DFT results

1. ZnLaSbS (R-3m): r2SCAN meta-GGA volume 27 Å³ per atom
2. Ru4IrCo (P3m1), -1.6% uniaxial strain along [11-20]: BEEF-vdW volume 13 Å³ per atom
3. Mn (P63/mmc), at 10 GPa: r2SCAN meta-GGA volume 10 Å³ per atom [expt.: Mn (I-43m) at ambient pressure: volume 12.21 Å³/atom (298 K, diffraction)]
4. Sn3Ge12Pb (P3m1): PET-OMat-S (machine-learned potential) volume 27 Å³ per atom
5. Cd2Ge2PBi2As (P1): r2SCAN meta-GGA volume 29 Å³ per atom
6. TiSOCl6 (P-1), -3% biaxial strain in the (001) plane: r²SCAN+D3(BJ) volume 23 Å³ per atom
7. VTiB2 (Amm2): PET-OMat-S (machine-learned potential) volume 10 Å³ per atom
8. Ti7Te (Fm-3m), at 3 GPa: r2SCAN meta-GGA volume 17 Å³ per atom